First-principles data

compound  symmetry  case  expt.  theory  remark  result
monoclinic Pd4Cu3Sn2  C2/m  -  -  LDA  -  DOS within ~0.2 eV of EF 0.280 states/eV per atom
tetragonal MoPt2Cd  P4/mmm  at the lattice parameters of CrPt2Cd  -  PBEsol  -  DOS within ~0.4 eV of EF 0.546 states/eV per atom
rhombohedral potassium hexafluoroosmate(V)  R-3  -  -  r2SCAN  -  enthalpy of formation -2.4 eV atom⁻¹
D0a NbNi3  -  -  volume 12.32 Å³/atom (diffraction)  r2SCAN+rVV10  -  average volume per atom 12 Å³ per atom
monoclinic Na2ZnSnSSe3  Cm  -  -  LDA  doubtful: the gap is so narrow that the bands may be crossed or inverted  calculated smallest valence-to-conduction band gap at the same k-point 0.479 eV
Cs2TeI6  Fm-3m  -  -  PBEsol  -  Voigt–Reuss–Hill shear modulus 5.98 GPa; VRH-averaged elastic modulus E 15.35 GPa; second-order elastic constant C11 17.26 GPa; second-order elastic constant C12 8.99 GPa; second-order elastic constant C44 7.67 GPa
orthorhombic Y3Ga7  Cmmm  -  -  BEEF-vdW  -  calculated band gap 0.0 eV
tetragonal HoSb2O4I  P4/mmm  -  -  MACE-MPA-0 (machine-learned potential)  -  lowest optical phonon frequency at Γ (imaginary shown as negative) 66.51 1/cm